Measurements on LaC2 (I4/mmm) find a volume of 16.95 Å³/atom (diffraction). Calculations on tetragonal LaC<sub>2</sub> (space group I4/mmm) with PET-OMat-S (machine-learned potential) yield a volume of 17.1 Å³/atom. When KCl (Fm-3m) is measured, the volume is 30.94 Å³/atom (diffraction). Calculations on rock salt KCl with DFT-LDA yield a volume of 28.2 Å³/atom. When unstrained ZnTe (F-43m) is measured, the volume is 28.08 Å³/atom (diffraction). Calculations on cubic ZnTe (+1% strain applied along the [111] axis) with vdW-DF-C09 yield a volume of 29.1 Å³/atom. Experiment gives K3AuO (Pm-3m) a volume of 28.78 Å³/atom (diffraction). Calculations on antiperovskite K<sub>3</sub>AuO with DFT (PBE) yield a volume of 30.0 Å³/atom. As measured, unstrained SiC (F-43m) has a volume of 10.35 Å³/atom (diffraction). Calculations on zinc blende SiC (-2% strain applied along the [110] axis) with GFN1-xTB (tight binding) yield a volume of 11.1 Å³/atom. In the lab, TaC (Fm-3m) shows a volume of 11.04 Å³/atom (diffraction). Calculations on cubic TaC with DFT (PBEsol) yield a volume of 10.9 Å³/atom. With GFN1-xTB (tight binding), we obtain for zinc blende BeSe (under 8 GPa pressure) a volume of 15.8 Å³/atom. With BLYP, we obtain for B2 CoAl ((111) plane strained biaxially by +0.75%) a volume of 12.1 Å³/atom. With r2SCAN+SOC, we obtain for MoPdSi2 (space group P4/mmm) a volume of 13.9 Å³/atom. Experiment gives PtSb (P63/mmc) a volume of 20.20 Å³/atom (diffraction). With DFT (PBEsol), we obtain for NiAs-type PtSb (space group P63/mmc) a volume of 20.6 Å³/atom. In the lab, LiCl (Fm-3m) shows a volume of 17.00 Å³/atom (diffraction). With DFT-LDA, we obtain for B1 LiCl a volume of 15.3 Å³/atom. Experimentally, unstrained TiC (Fm-3m) has a volume of 10.13 Å³/atom (diffraction). With GFN1-xTB (tight binding), we obtain for rock salt TiC (-0.5% strain applied along the [111] axis) a volume of 9.8 Å³/atom. In the lab, NiS (P63/mmc) shows a volume of 13.60 Å³/atom (diffraction). With DFT (PBEsol), we obtain for alpha-NiS a volume of 12.7 Å³/atom. Experiment gives Li (Im-3m) a volume of 21.61 Å³/atom (293 K, diffraction). Calculations on Li (space group Im-3m) with rSCAN yield a volume of 21.1 Å³/atom. Calculations on TiWAlC (space group P6<sub>3</sub>mc) with DFT-LDA yield a volume of 12.9 Å³/atom. In experiments on TiS (P63/mmc), the volume is 15.18 Å³/atom (diffraction). Calculations on NiAs-type TiS with DFT (PBEsol) yield a volume of 14.3 Å³/atom. When unstrained BAs (F-43m) is measured, the volume is 13.63 Å³/atom (diffraction). Calculations on c-BAs ((001) plane strained biaxially by +1%) with DFT (PBEsol) yield a volume of 13.9 Å³/atom. With PET-OMat-S (machine-learned potential), we obtain for CuAu-ordered Ga<sub>0.5</sub>Al<sub>0.5</sub>N ((001) plane strained biaxially by +1.6%) a volume of 11.4 Å³/atom. Calculations on AlTiCN (space group P3m1) with optB86b-vdW yield a volume of 11.1 Å³/atom. Calculations on ordered ZnSe<sub>0.5</sub>Te<sub>0.5</sub> (space group P-4m2) (+1% strain applied along the [001] axis) with DFT (PBEsol) yield a volume of 25.2 Å³/atom. Calculations on CaGa (space group Cmcm) with DFT (PBE) yield a volume of 26.3 Å³/atom. With TPSS, we obtain for zinc blende AlP (space group F-43m) a volume of 20.7 Å³/atom. With DFT (PBEsol), we obtain for InAlNSb (space group R3m) a volume of 21.3 Å³/atom. Measurements on SnO2 (P42/mnm) at ambient pressure find a volume of 11.91 Å³/atom (diffraction). Calculations on rutile SnO2 (space group P42/mnm) (at 1.5 GPa) with DFT-LDA yield a volume of 11.8 Å³/atom. In experiments on C (Fd-3m), the volume is 5.67 Å³/atom (313 K, diffraction). With WC, we obtain for C (space group Fd-3m) a volume of 5.8 Å³/atom. Experiment gives unstrained PbS (Fm-3m) a volume of 26.06 Å³/atom (250 K, diffraction). With PET-MAD-S 1.6 (machine-learned potential), we obtain for galena (PbS) ((001) plane strained biaxially by +3.6%) a volume of 28.4 Å³/atom. With AM05, we obtain for CuAu-ordered In<sub>0.5</sub>Ga<sub>0.5</sub>P (space group P-4m2) ((001) plane strained biaxially by +2%) a volume of 23.2 Å³/atom. Measurements on unstrained CdSe (P63mc) find a volume of 28.05 Å³/atom (diffraction). With Stillinger-Weber (force field), we obtain for wurtzite CdSe ((0001) plane strained biaxially by -2%) a volume of 26.9 Å³/atom. When Zr3Au (Pm-3n) is measured, the volume is 20.64 Å³/atom (diffraction). Calculations on A15 Zr3Au (space group Pm-3n) with PET-OMAD-S (machine-learned potential) yield a volume of 20.2 Å³/atom. Experiment gives BP (F-43m) a volume of 11.68 Å³/atom (diffraction). With DFT (PBEsol), we obtain for wurtzite BP a volume of 11.5 Å³/atom. With DFT (r2SCAN), we obtain for Ag<sub>2</sub>InSn (space group P4/mmm) a volume of 21.1 Å³/atom. Calculations on ordered Hf<sub>0.5</sub>Ti<sub>0.5</sub>B (space group P4/mmm) with PET-OMat-S (machine-learned potential) yield a volume of 13.0 Å³/atom.